Q: What does PBE perturbation theory for the electronic part and Born charges, with r2SCAN-D4 force constants give for SiO$_2$ zeolite TON with 8 bridging CF$_2$ groups?
A: The static permittivity is 3.85.

Task: estimate the PySCF (B3LYP, small basis) result for HF with trifluoroacetic acid, 280 °C, 3000 Pa (remark: the pressure is the additive's, beside 1,000 Pa of HF).
Answer: helper TS energy on nitride -0.44 eV, fraction of the nitride etch rate due to the additive 0.39, saddle-point energy on oxide with the helper molecule 0.11 eV, log₁₀ of the etch rate R$_{nitride}$ in nm·min⁻¹ -1.65 and common logarithm of the selectivity for the nitride 1.84

Q: What does r2SCAN give for a (001)-oriented intermetallic La$_2$Ir$_3$Al$_3$ surface (No. 129)?
A: The surface energy per unit area is 0.7 J/m^2.

Task: estimate the HSE06+D3 result for lead hafnium tin oxide (PbHfSnO$_6$) (No. 102).
Answer: computed E$_g$ (direct) 3.15 eV, density 8.80 g/cm^3 and energy above the lowest-energy combination of other phases 43 meV/atom

Q: What does r2SCAN+rVV10 give for Cs2CuHS2 (P21/m)?
A: The net magnetic moment μ is 0.0 μB/atom.

Q: What does PBE activation and segregation energies in a Korhonen-type stress, solute and void model give for Cu with 0.18% Nb, 200 nm grains and Σ5(100) twist boundaries?
A: The log₁₀ of the time to failure in hours is 4.35.

Task: estimate the r2SCAN+D4 result for ThTeF$_2$ (No. 160).
Answer: computed E$_{gap}$ 2.2 eV

Task: estimate the DFT code (PBEsol) result for InAs: the InAs(110) surface with 1 O and 2 S added, structure 7373be.
Answer: energy relative to the starting structure -2.00 eV

Task: estimate the PBE result for a (100)-oriented intermetallic La$_3$Al surface (No. 221).
Answer: surface energy per unit area 0.8 J/m^2

Experimentally, BaMgSi (P4/nmm) has a density of 3.81 g/cm³ (anti-PbFCl type, directly measured density).
Task: estimate the r2SCAN result for barium magnesium silicide (BaMgSi) (No. 129).
Answer: density 3.71 g/cm^3, energy above the lowest-energy combination of other phases -98 meV/atom, cohesive energy E$_c$ 3.28 eV atom⁻¹ and DOS at E$_F$ 0.08 per eV per atom

Task: estimate the derived from our DFT code (HSE06), and from the study of doping limits (r2SCAN+rVV10, against HSE06's band edges) result for Zn$_2$GaSe$_3$Br (No. 1).
Answer: energy span from the hole-doping limit to the electron-doping limit 0.95 eV

Task: estimate the PET-OMat, on slabs that it relaxed and DFT didn't result for zinc tin fluoride (ZnSnF$_6$) (No. 148).
Answer: average surface energy of the equilibrium crystal shape from slabs relaxed only with a machine-learning potential 0.31 J/m^2, percentage of total facet area on the dominant form of the equilibrium habit, from slabs relaxed by a machine-learned force field (MLFF) alone 100 %, equilibrium crystal shape (ECS) flatness with MLFF-only slab relaxation 1, equilibrium crystal shape (ECS) elongation from MLIP-only slab relaxations 1.11 and equilibrium morphology sphericity from slabs optimized solely with a machine learning force field 0.81

Q: What does r2SCAN+rVV10 give for LuIrPo (No. 216)?
A: The net magnetic moment μ is 0.0 μB/atom.

When AlB2 (P6/mmm) is measured, the density is 3.19 g/cm³ (hexagonal, X-ray).
Task: estimate the r2SCAN result for aluminum boride (AlB$_2$) (No. 191).
Answer: density 3.18 g/cm^3, energy above the lowest-energy combination of other phases 18 meV/atom, cohesive energy E$_c$ 5.37 eV atom⁻¹ and DOS at E$_F$ 0.12 per eV per atom

Q: What does our DFT code (PBEsol) give for GaN: GaN with 1 C, 1 Ga and 1 O added, and 2 N removed, in charge state +1, structure c97fc1?
A: The energy relative to the starting structure is -0.50 eV.

Task: estimate the DD-r2SCANH result for CO$_2$ (No. 205).
Answer: DD-r2SCANH minimum direct gap minus fundamental gap 0.00 eV

Task: estimate the r2SCAN+rVV10 result for the (10$\bar{1}$1) surface plane of actinium sulfide (AcS) (No. 194).
Answer: work function 3.2 eV

Task: estimate the PBE result for barium copper sulfide (Ba$_7$Cu$_4$S$_4$) (No. 164).
Answer: net magnetic moment μ 0.0 μB/atom

Q: What does r2SCAN give for rubidium sodium barium hydride (RbNa$_2$BaH$_5$) (No. 38)?
A: The heat of formation is -0.4 eV atom⁻¹.

Q: What does r2SCAN give for NdPt2B2C (I4/mmm) (remark: 4f moments left out)?
A: The net magnetic moment μ is 0.0 μB/atom.

Q: What does r2SCAN give for a (0001)-oriented intermetallic Rb$_2$Pt$_3$Tl$_5$ surface (No. 166)?
A: The surface energy per unit area is 0.1 J/m^2.

Task: estimate the r2SCAN result for potassium gadolinium oxide (K$_3$GdO$_3$) (No. 12).
Answer: net magnetic moment μ 0.0 μB/atom

Task: estimate the r2SCAN result for SiO2: α-quartz with 3 C added, structure 59b8ef.
Answer: energy relative to the starting structure -6.58 eV

Task: estimate the r2SCAN result for CeHfN2 (R-3m).
Answer: computed E$_{gap}$ 0.0 eV

Q: What does optB86b-vdW give for BiICl2 (C2/m)?
A: The net magnetic moment μ is 0.0 μB/atom.

Task: estimate the r2SCAN+rVV10 result for a (111)-oriented β-NiH surface (NM calculation).
Answer: surface energy per unit area 1.7 J/m^2

Experimentally, Co23B6 (Fm-3m) has a volume of 9.87 Å³/atom (diffraction).
Q: What does r2SCAN give for cobalt boride (Co$_{23}$B$_6$) (No. 225)?
A: The mean atomic volume is 10 Å³/atom.

Q: What does rev-vdW-DF2 give for ErSeI (Pmmn)?
A: The heat of formation is -1.7 eV atom⁻¹.

Task: estimate the r2SCAN, against HSE06's band edges result for interstitial H in Na2Ge4O9 (C2).
Answer: donor level of interstitial hydrogen below the conduction-band minimum 0.71 eV, acceptor CTL w.r.t. VBM 4.02 eV and deepest defect level measured from the nearest band edge 0.71 eV

Task: estimate the r2SCAN result for the (001) surface plane of lanthanum scandium germanide (La$_3$Sc$_2$Ge$_3$) (No. 123).
Answer: surface energy per unit area 0.7 J/m^2

Q: What does r2SCAN give for cesium gadolinium oxide (Cs$_7$GdO$_5$) (No. 1) (remark: the magnetic order is undecided)?
A: The net magnetic moment μ is 0.5 μB/atom.

Task: estimate the r2SCAN+U result for chromium molybdenum oxide (CrMoO$_6$) (No. 6).
Answer: net magnetic moment μ 0.0 μB/atom